Q: What does optB86b-vdW give for WMo3Te8 (P-6m2)?
A: The volume is 25 Å³ per atom.

Task: estimate the GGA-PBEsol result for InAlN2 (R3m) (at a pressure of 8 GPa) (remark: doubtful).
Answer: static dielectric constant 10

Task: estimate the r2SCAN meta-GGA result for Li2AuGa (F-43m) (at a pressure of 5 GPa).
Answer: lattice constant a 6.046 Å, density 8.434 g/cm³ and mean distance to the nearest neighbour 2.618 Å
In the lab, Li2AuGa (F-43m) at ambient pressure shows a = 6.188 Å.

Q: What does RPBE give for Sr2TiBiO6 (Fm-3m) (remark: doubtful: it includes the strain energy of another functional's geometry)?
A: The formation energy is -2.2 eV per atom.